compound	symmetry	theory	remark	static dielectric constant κ	measured
T′-Nd2CuO4	-	r²SCAN, with HSE06's ε∞	-	16.3	static permittivity = 19.3 (single crystal, in the basal plane, 300 K, infrared reflectance)
(NH4)6Sb4(SO4)3F12	P3	PBEsol	-	9.9	static permittivity = 7.6 (single crystal, along a, independent of temperature)
Ca2AlNbO6	P2_1/c	B3LYP	-	26.4	static permittivity = 27 (ceramic, at 7.02 GHz)
Ca4GdO(BO3)3	Cm	PBEsol	on the crystal relaxed again in that	11.4	static permittivity = 10.5 (along a, free permittivity ε11)
orthorhombic YFeO3	-	r²SCAN+U, with HSE06's ε∞	-	24.2	-
Be3Al2Si6O18 beryl	-	r2SCAN	-	5.3	static permittivity = 6.75 (beryl)
BaNd2CuO5	P4/mbm	r²SCAN+D3, with HSE06's ε∞	-	19.6	static permittivity = 17.6 (ceramic, microwave frequency (GHz))
double perovskite La2MgTiO6	-	HSEsol	-	28.4	static permittivity = 27 (polycrystal, microwave parallel-plate resonator)
cubic CdF2	-	LDA	-	7.9	static permittivity = 8 (cubic fluorite, radio-frequency impedance)
HgIn2Te4	I-42m	PBE0	-	13.0	static permittivity = 9.64 (defect stannite, single crystal, along c, 300 K, infrared reflectivity)
Sr2AlNbO6	Fm-3m	HSEsol	-	25.2	static permittivity = 31 (ceramic, microwave frequency)
rhombohedral KIO3	-	revPBE+D3	-	9.1	KIO3 (P1): static permittivity = 16.85 (298 K, at 2 MHz)
rocksalt PbTe	-	revPBE+D3	-	147.0	static permittivity = 412
Ca3ZrSi2O9	P21/c	HSEsol	-	11.3	static permittivity = 10.6 (ceramic, at microwave frequency)
6H-B Ba3NiSb2O9	-	r²SCAN, with PBEsol+U's ε∞	-	18.7	Ba3NiSb2O9 (P63/mmc): static permittivity = 14 (ceramic, at 7.8 GHz)
NiWO4	P2/c	revPBE+D3	D3 may have made this false	19.4	static permittivity = 17.4 (298 K, eps11, at 5-500 kHz)
phenacite (Be2SiO4)	-	LDA	-	6.0	static permittivity = 6.21 (phenakite)
cristobalite-type BPO4	I-4	revPBE	-	5.0	-
SrGa2O4	P2_1/c	revPBE	-	11.8	static permittivity = 9.2 (ceramic, microwave frequency, sintered at 1275 C)
SrGa2S4	Fddd	r²SCAN+rVV10	-	8.6	static permittivity = 14 (orthorhombic)
cubic SrF2	Fm-3m	r²SCANh	-	6.5	static permittivity = 6.465 (300 K, capacitance at 1 kHz)
beta-Ga2O3	-	PBEsol	-	11.9	static permittivity = 10 (approximate)
fergusonite LaNbO4	C2/c	r²SCAN+D3	-	23.5	static permittivity = 19.3 (ceramic, at microwave frequency)
hexagonal CdS	-	r2SCAN	-	8.9	static permittivity = 9.53 (compressional-mode transducer orientation)
LiF	Fm-3m	r2SCAN	-	8.5	static permittivity = 9.3 (NaCl structure, single crystal, 298 K)
Bi4O3(BO3)2	P21/c	HSEsol	-	48.4	-
Gd2CuO4	I4/mmm	r²SCAN+D4, with PBEsol+U's ε∞	-	19.8	static permittivity = 13.5 (single crystal, in the basal plane, 300 K, infrared reflectance)
lime (CaO)	-	r²SCAN+rVV10	-	13.6	static permittivity = 11.8 (283 K, at 2 MHz)
Ca2Mg5Si8O22(OH)2	C2/m	revPBE	-	7.3	static permittivity = 7.6 (tremolite)
spinel ZnGa2O4	Fd-3m	r²SCAN+rVV10	-	10.3	static permittivity = 10.5 (microwave Hakki-Coleman resonator)
MgTe2O5	Pbcn	LDA	-	16.8	static permittivity = 10.5 (ceramic, at 5.3 GHz)
Bi4Ge3O12	I-43d	PBEsol	-	16.6	static permittivity = 16 (cubic, single crystal, unclamped)